Calculated properties

crystal & space group & case & functional & remark & result & measured \\
\hline
Fe-Co-Pt-Ni compound Fe5Co6Pt2Ni & P4mm, no. 99 & - & PBEsol & - & total magnetic moment per atom 1.82 Bohr magnetons per atom & - \\
GeSb2S4 & R3m & +0.5% uniaxial strain along [0001] & LDA & doubtful: the gap is so narrow that the bands may be inverted & hole effective mass (harmonic mean over directions) 0.169 m0 & - \\
CaIn2Si2 & P4mm & +1% biaxial strain in the (001) plane & AM05 & - & atomic volume 27.7 A^3/atom & - \\
Ga2AlP2As & P3m1, no. 156 & - & HSE06@PBE & - & calculated band gap 2.16 eV & - \\
magnesium cadmium oxide MgCd2O3 & P-3m1, no. 164 & (0001) plane strained biaxially by +1% & PBEsol & - & strain energy E_s 1.608 meV per atom; average of the two in-plane principal stresses (tension taken as positive) 2.296 GPa & - \\
α-CsCl & Pm-3m & +0.75% biaxial strain in the (001) plane & PBE & - & atomic volume 37.5 A^3/atom & unstrained CsCl (Pm-3m): volume = 35.04 Å³/atom (diffraction) \\
cadmium rhodium oxide CdRh2O4 & Fd-3m, no. 227 & - & PET-OMat-S+D3(BJ) (machine-learned potential) & - & atomic volume 12.3 A^3/atom & - \\
FeSb & P63/mmc & - & PBEsol & doubtful & crystal density 8.973 g/cm³; mean NN distance 2.528 Å; a-axis lattice constant 3.912 Å; lattice constant c 4.960 Å; average of the 6 shortest interatomic distances from the Sb site 2.577 Å & density = 8.05 g/cm³ (hexagonal, X-ray diffraction), a = 4.09, c = 5.15 Å (B8) \\
tantalum niobium sulfide Ta3NbS10 & P4mm, no. 99 & P = 4 GPa & PW91 & - & density of states within about 0.4 eV of the Fermi energy 0.406 states/eV per atom & - \\
titanium tin telluride TiSnTe4 & P3m1, no. 156 & - & rVV10 & - & density of states within about 0.2 eV of the Fermi energy 0.649 states/eV per atom & - \\
NbWS3Te & P3m1, no. 156 & - & PBE+D3(BJ) & - & a-axis lattice constant 3.312 Å; lattice constant c 12.26 Å; crystal density 7.139 g/cm³; mean NN distance 2.490 Å; shortest center-to-vertex distance in the Te coordination polyhedron 2.722 Å; d_max from Te to its first coordination shell 2.722 Å & - \\
InGaN2 & P3m1 & - & GW (G0W0 from PBE) & - & calculated band gap 0.72 eV & In0.5Ga0.5N (alloy, wurtzite, P63mc): band gap = 1.75 eV (film, 295 K, optical absorption) \\
Li2BiSbO6 & R3, no. 146 & in the Li2BiAsO6 lattice & revTPSS & - & calculated min. direct gap 2.289 eV & - \\
karrooite (MgTi2O5) & - & - & WC & doubtful: it includes the strain energy of another functional's geometry & heat of formation -3.08 eV per atom & formation enthalpy = -2509.3 kJ/mol (298 K, solution calorimetry) \\
HfPtS2Se2 & P2/m & - & HSE03 & - & calculated band gap 0.91 eV & - \\
Sr-Ag-Hg compound SrAg2Hg & Cmcm, no. 63 & +3.6% [001] uniaxial strain & PBE & - & d_max from Sr to its first coordination shell 4.238 Å; average lateral strain -1.326 % & - \\